{"formula": "As1 Cs3 Se3", "sg": "P213, #198", "xc": "HSE06+D3", "calculated minimum vertical gap between the valence and conduction bands [eV]": 2.94, "D_calc [g/cm³]": 4.29}
{"formula": "SrZrB2S6", "sg": "R-3", "xc": "HSE06", "calculated minimum vertical gap between the valence and conduction bands [eV]": 2.63, "calculated band gap with SOC [eV]": 2.55}
{"formula": "O5 Tc1 Y2", "sg": "I4/m, #87", "xc": "HSE06", "calculated minimum vertical gap between the valence and conduction bands [eV]": 2.00, "calculated band gap with SOC [eV]": 1.87}
{"formula": "Cs1 Sc1 Se1 Te1", "sg": "C2/c, #15", "xc": "HSE06", "calculated minimum vertical gap between the valence and conduction bands [eV]": 2.76, "calculated band gap with SOC [eV]": 2.68}
{"formula": "Lu1 O3 Y1", "sg": "P63/mmc, #194", "xc": "HSE06", "calculated minimum vertical gap between the valence and conduction bands [eV]": 4.83}
{"formula": "Be4 N4 Ti1", "sg": "P2/c, #13", "xc": "HSE06", "calculated minimum vertical gap between the valence and conduction bands [eV]": 2.81}
{"formula": "La3Y2Al3O12", "sg": "Ia-3d", "xc": "HSE06", "calculated minimum vertical gap between the valence and conduction bands [eV]": 4.99}
{"formula": "ordered ThCd0.5Zn0.5AsN", "sg": "R-3m, #166", "xc": "HSE06", "calculated minimum vertical gap between the valence and conduction bands [eV]": 1.14, "calculated band gap with SOC [eV]": 1.00}
{"formula": "Cd2Si2SbAs3", "sg": "Pc", "xc": "HSE06", "calculated minimum vertical gap between the valence and conduction bands [eV]": 1.40, "calculated band gap with SOC [eV]": 1.28}
{"formula": "TlBa2Ga3Te2Se6", "sg": "P2/m", "xc": "HSE06", "calculated minimum vertical gap between the valence and conduction bands [eV]": 1.53}
{"formula": "La2 O8 P1 Ta1", "sg": "P21, #4", "xc": "HSE06", "calculated minimum vertical gap between the valence and conduction bands [eV]": 6.51, "D_calc [g/cm³]": 6.17}
{"formula": "O11 P2 W2", "sg": "Pnma, #62", "xc": "HSE06", "calculated minimum vertical gap between the valence and conduction bands [eV]": 4.46}
{"formula": "Bi2 Hg1 O4", "sg": "P21/c, #14", "xc": "r2SCAN+rVV10", "calculated minimum vertical gap between the valence and conduction bands [eV]": 2.50}
{"formula": "Ni1 O6 Sb2", "sg": "P42/mnm, #136", "xc": "r2SCAN+U", "calculated minimum vertical gap between the valence and conduction bands [eV]": 1.97, "calculated band gap with SOC [eV]": 1.94, "lab value": "Ni1 O6 Sb2 (tetragonal trirutile, P42/mnm): band gap = 3.2 eV (powder, nanostructure, UV-vis absorption)"}
{"formula": "B1 Bi3 O9 Te1", "sg": "P63, #173", "xc": "HSE06", "calculated minimum vertical gap between the valence and conduction bands [eV]": 4.14}
{"formula": "B2 Hf2 O7", "sg": "P21/m, #11", "xc": "HSE06", "calculated minimum vertical gap between the valence and conduction bands [eV]": 6.67, "D_calc [g/cm³]": 7.58, "ΔE vs. competing phases [meV/atom]": 12}
{"formula": "Cd8 K16 Te15", "sg": "P1, #1", "xc": "r2SCAN+rVV10", "calculated minimum vertical gap between the valence and conduction bands [eV]": 1.73}
{"formula": "CaBi2O6", "sg": "P-31m", "xc": "HSE06", "calculated minimum vertical gap between the valence and conduction bands [eV]": 3.09, "calculated band gap with SOC [eV]": 2.86, "D_calc [g/cm³]": 6.96}
{"formula": "calcite-type InBO3", "xc": "HSE06", "calculated minimum vertical gap between the valence and conduction bands [eV]": 5.21, "calculated band gap with SOC [eV]": 4.71, "D_calc [g/cm³]": 5.50, "ΔE vs. competing phases [meV/atom]": -81, "lab value": "band gap = 5.3 eV (calcite type, powder)"}
{"formula": "La2 O2 Tl1", "sg": "I4/mmm, #139", "xc": "r2SCAN", "calculated minimum vertical gap between the valence and conduction bands [eV]": 0.51}
{"formula": "ordered Ba0.5Sr0.5PbO3", "sg": "Pmn21, #31", "xc": "HSE06", "calculated minimum vertical gap between the valence and conduction bands [eV]": 1.04}
{"formula": "LuAG (Lu3Al5O12)", "xc": "HSE06", "calculated minimum vertical gap between the valence and conduction bands [eV]": 6.66, "calculated band gap with SOC [eV]": 6.62, "lab value": "band gap = 7.0 eV (garnet)"}
{"formula": "Ca1 Mg2 Te3", "sg": "Pnnm, #58", "xc": "HSE06", "calculated minimum vertical gap between the valence and conduction bands [eV]": 2.71}
{"formula": "Na2LiAgP2O7", "sg": "C2221", "xc": "HSE06", "calculated minimum vertical gap between the valence and conduction bands [eV]": 4.99}